Simulation summary

monoclinic Zn<sub>2</sub>In<sub>2</sub>As<sub>2</sub>SeS [Pm, No. 6], superlattice with a 1 + 1 repeat; PBEsol; mean atomic volume 24.7 Å3/atom
tetragonal NiZnGa [P4<sub>2</sub>/mmc, No. 131]; SCAN+rVV10; average DOS within approximately ±0.4 eV of the Fermi level 0.350 states/eV per atom
tetragonal TiV<sub>3</sub> [P4/nmm, No. 129]; r²SCAN; average DOS within approximately ±0.4 eV of the Fermi level 1.598 states/eV per atom
MgCdY6Al4 [P4/mmm], 1 + 1 superlattice; r2SCAN+SOC; mean atomic volume 24.5 Å3/atom
tetragonal Sr<sub>2</sub>MgZnP<sub>2</sub>F<sub>2</sub> [P-4m2, No. 115], superlattice with a 1 + 1 repeat; DD-r2SCANH; computed band-gap energy 2.80 eV
orthorhombic LaCuAuGaGe [Imm2, No. 44], superlattice with a 1 + 1 repeat; r²SCAN; average distance d<sub>avg</sub> from Ga to the 5 nearest atoms 2.536 angstrom
chalcopyrite MgSnSb<sub>2</sub>; PBEsol; hole effective mass m<sub>h</sub>* harmonically averaged over directions 0.083 m_e
orthorhombic Ta<sub>6</sub>WIr<sub>5</sub> [Cmmm, No. 65]; r²SCAN; ΔH<sub>f</sub> -0.45 eV/atom
Ag2CuNi [Cmm2], 2 + 2 superlattice; EV93; average DOS within approximately ±0.4 eV of the Fermi level 0.648 states/eV per atom
rhombohedral tungsten disulphide [R-3m, No. 166]; LDA (remark: doubtful: it includes the strain energy of another functional's geometry); ΔH<sub>f</sub> -0.81 eV/atom; vs experiment: WS2 (hexagonal, P63/mmc): formation enthalpy = -259.4 kJ/mol (298 K)
hexagonal HfNbCS [P-6m2, No. 187]; r²SCAN; unit-cell parameter a 3.352 angstrom; c-axis length 11.70 angstrom; mass per unit volume 9.202 g cm⁻³; avg. NN distance r<sub>NN</sub> 2.343 angstrom; average distance d<sub>avg</sub> from S to the 6 nearest atoms 2.633 angstrom
zinc-blende ZnSe; PBEsol; Voigt–Reuss–Hill shear modulus 28.82 GPa; isotropic Young's modulus in the Voigt–Reuss–Hill (VRH) scheme 75.39 GPa; second-order elastic constant C<sub>11</sub> 89.38 GPa; second-order elastic constant C<sub>12</sub> 53.51 GPa; second-order elastic constant C<sub>44</sub> 39.61 GPa; Poisson's ratio (Voigt–Reuss–Hill average) 0.308; vs experiment: shear modulus = 29 GPa (polycrystal, 298 K), Young's modulus = 70.97 GPa, C11 = 89.5 GPa (cubic, single crystal, 300 K, ultrasonic), C12 = 48.8 GPa (298 K), C44 = 44.05 GPa (cubic, single crystal, 298 K), Poisson's ratio = 0.28 (polycrystal, CVD)
tetragonal LaCePt<sub>8</sub> [P4/nmm, No. 129], superlattice with a 2 + 2 repeat; PBEsol; mean atomic volume 18.3 Å3/atom
trigonal PdTeSe [P-3m1, No. 164], superlattice with a 2 + 2 repeat; rVV10; mean atomic volume 23.6 Å3/atom
Zr2Fe7 [C2/m]; PBEsol+DMFT; largest local d moment surviving at long times in the paramagnet 1.338 μB; largest instantaneous d-electron local moment 2.168 μB; QP mass enhancement 2.617
tetragonal bismuth oxide bromide [P4/nmm, No. 129]; r2SCAN+D3(BJ); mean atomic volume 20.9 Å3/atom; vs experiment: volume = 20.64 Å³/atom (diffraction)